Computed values

We ran GGA-PBE on rhombohedral scandium chromite (R3c) (spins ferromagnetic) and found that its volume is 11 Å³/atom.
We ran GGA-PBE on V3Fe8Al (P3m1) and found that its volume is 12 Å³/atom.
We ran GGA-PBEsol on tetragonal Al₄Sr (I4/mmm) and found that its volume is 22 Å³/atom.
When trigonal MoN₂Nb (P3̄m1) is calculated with PET-MAD-S 1.6 (machine-learned potential), the volume is 10 Å³/atom.
When CsGa7 (R-3m) (-4.5% uniaxial strain along [1-100]) is calculated with PET-OMAD-S (machine-learned potential), the volume is 22 Å³/atom. When unstrained CsGa7 (R-3m) is measured, the volume is 22.97 Å³/atom (diffraction).
We ran PBE+D3(BJ) on trigonal ordered TiS₁.₅Se₀.₅ (P3m1) and found that its volume is 19 Å³/atom.
We ran PBE+D3(BJ) on orthorhombic copper antimony disulfide (Pnma) and found that its volume is 20 Å³/atom. In experiments on it, the volume is 20.70 Å³/atom (diffraction).
We ran vdW-DF-cx on tetragonal Cd₂HgS₃ (I4̄m2) and found that its volume is 26 Å³/atom.
When purple plague (AuAl₂) is calculated with PET-OMat-S (machine-learned potential), the volume is 18 Å³/atom. In experiments on it, the volume is 18.00 Å³/atom (diffraction).
We ran rVV10 on trigonal Ge₂Sc₂Te₅ (P3̄m1) (+1.2% biaxial strain in the (0001) plane) and found that its volume is 30 Å³/atom.
When SnPtS2Se2 (C2/m) is calculated with r2SCAN+rVV10, the volume is 23 Å³/atom.
We ran GGA-PBEsol on In2Al2P3Sb (Pm) and found that its volume is 25 Å³/atom.